According to r2SCAN, lithium perrhenate (LiReO4) (I41/a) has a volume of 12.6 Å³/atom. In experiments on LiReO4 (P-1), the volume is 14.47 Å³/atom (diffraction).